{"formula": "RuAsTe", "sg": "P2_1/c", "xc": "r2SCAN", "density [g/cm³]": 8.44, "formation energy with respect to competing phases [meV atom⁻¹]": 136, "cohesive energy E_c [eV per atom]": 4.15, "experimental value": "density 8.58 g/cm³ (arsenopyrite type, 298 K, X-ray density)"}
{"formula": "scandium nickel boride ScNi4B2", "sg": "P4_2/mnm", "xc": "r2SCAN", "net magnetic moment μ [μB per atom]": 0.0}
{"formula": "sodium copper vanadium chloride NaCuV2Cl6", "sg": "R3", "xc": "r²SCAN+U", "volume per atom [Å3/atom]": 22}
{"formula": "Mn2PtReF12", "sg": "R-3", "xc": "r²SCAN+U", "volume per atom [Å3/atom]": 14}
{"formula": "silver iron titanium sulfide AgFeTiS4", "sg": "Imma", "xc": "r2SCAN", "net magnetic moment μ [μB per atom]": 0.0}
{"formula": "copper iron selenide CuFeSe2", "sg": "P-42m", "xc": "PBE", "volume per atom [Å3/atom]": 21, "experimental value": "CuFeSe2 (P-42c): volume 21.12 Å³/atom (diffraction)"}
{"formula": "intermetallic Tb3Os", "sg": "I-42m", "case": "no spin", "xc": "r2SCAN", "volume per atom [Å3/atom]": 26}
{"formula": "cesium tantalum fluoride CsTaF6", "sg": "P3m1", "xc": "PBE0", "heat of formation [eV per atom]": -3.4}
{"formula": "TiSiSb", "sg": "P4/nmm", "xc": "PBE", "net magnetic moment μ [μB per atom]": 0.0}
{"formula": "cesium strontium calcium bromide Cs2SrCaBr6", "sg": "C2/m", "xc": "optB86b-vdW", "density [g/cm³]": 3.80, "formation energy with respect to competing phases [meV atom⁻¹]": 8}
{"formula": "lithium manganese fluoride Li2MnF4", "sg": "I4/mmm", "xc": "r²SCAN+U", "heat of formation [eV per atom]": -3.0}
{"formula": "BHF2", "sg": "P3121", "xc": "optB86b-vdW", "heat of formation [eV per atom]": -1.9}
{"formula": "CaScO2(NO2)", "sg": "Cmm2", "xc": "HSE06", "heat of formation [eV per atom]": -2.2}
{"formula": "strontium rhodium osmium oxide Sr2RhOsO6", "sg": "I4/m", "xc": "r2SCAN", "largest local moment [μ_B]": 1.26, "μ_0M [T]": 0.28, "energy gain of the FM state over the most stable alternative spin configuration [meV per magnetic atom]": 9}
{"formula": "intermetallic Ir2MnAl", "sg": "R-3m", "xc": "r2SCAN", "net magnetic moment μ [μB per atom]": 0.0}
{"formula": "vanadium chromium boride VCrB4", "sg": "R3m", "xc": "r2SCAN", "net magnetic moment μ [μB per atom]": 0.0}
{"formula": "LuYO2Cl2", "sg": "Pmmn", "xc": "r2SCAN", "computed bandgap energy [eV]": 5.3}
{"formula": "HfNiBC", "sg": "P4/nmm", "xc": "r2SCAN", "density [g/cm³]": 10.37, "cohesive energy E_c [eV per atom]": 6.89, "density of states at the Fermi level [per eV per atom]": 0.491}
{"formula": "copper iron titanium sulfide Cu2FeTiS4", "sg": "P-4m2", "xc": "HSE06", "volume per atom [Å3/atom]": 19}
{"formula": "sodium zinc aluminum selenide NaZn2AlSe4", "sg": "R-3m", "xc": "r²SCAN+rVV10", "density [g/cm³]": 4.77, "formation energy with respect to competing phases [meV atom⁻¹]": 39, "cohesive energy E_c [eV per atom]": 3.36}
{"formula": "strontium cobalt oxide Sr3Co2O6", "sg": "Immm", "xc": "r2SCAN", "density [g/cm³]": 5.35, "formation energy with respect to competing phases [meV atom⁻¹]": 30, "cohesive energy E_c [eV per atom]": 5.16}
{"formula": "BiAuSe2", "sg": "P-3m1", "xc": "a learned potential, harmonic, on a structure that the potential relaxed and DFT didn't", "lowest zone-center optical phonon frequency (MLIP, imaginary shown as negative) [cm^-1]": 38, "highest Γ-point phonon frequency without LO-TO splitting (machine-learning potential) [cm^-1]": 146, "minimum phonon frequency over cell-doubling q-points with a machine-learned interatomic potential (negative values denote imaginary frequencies) [cm^-1]": -43, "imaginary soft-mode frequency from an ML potential (most negative value, 0 if none) [cm^-1]": -43, "maximum phonon frequency (machine-learning potential) [cm^-1]": 165}
{"formula": "γ-TiFeH2", "sg": "Cmmm", "xc": "r2SCAN", "heat of formation [eV per atom]": -0.2}
{"formula": "CrVTe2I", "sg": "Pnma", "case": "transition: Curie", "xc": "PBE force theorem", "Weiss constant θ from force-theorem J_ij [K]": 258, "energy width of the spin-wave dispersion within the force-theorem approach [meV]": 78, "spin-wave stiffness D from the magnetic force theorem [meV Å²]": 174}
{"formula": "intermetallic CaMgPb", "sg": "F-43m", "xc": "r2SCAN", "heat of formation [eV per atom]": -0.5}
{"formula": "intermetallic ScCoBe4", "sg": "Cmmm", "xc": "r2SCAN", "B_0 [GPa]": 120}
{"formula": "Rb2OsO2Cl4", "sg": "I4/mmm", "xc": "DD-r²SCANH with spin-orbit coupling", "smallest vertical gap relative to the band gap E_g, both from DD-r2SCANH [eV]": 0.02}
{"formula": "intermetallic HfCo2Zn", "sg": "Fm-3m", "xc": "r2SCAN", "rigidity modulus [GPa]": 74, "Young's modulus of elasticity [GPa]": 189}
{"formula": "magnesium manganese zinc arsenide MgMn4ZnAs4", "sg": "I-42m", "xc": "r2SCAN", "net magnetic moment μ [μB per atom]": 0.0}
{"formula": "magnesium manganese telluride MgMn4Te5", "sg": "C222_1", "xc": "r²SCAN+rVV10", "net magnetic moment μ [μB per atom]": 0.0}
{"formula": "double perovskite Ca2NiWO6", "xc": "r2SCAN", "density [g/cm³]": 6.09, "formation energy with respect to competing phases [meV atom⁻¹]": -4, "cohesive energy E_c [eV per atom]": 6.02}
{"formula": "TaTe2Br6", "sg": "P-1", "xc": "HSE06", "computed bandgap energy [eV]": 1.2}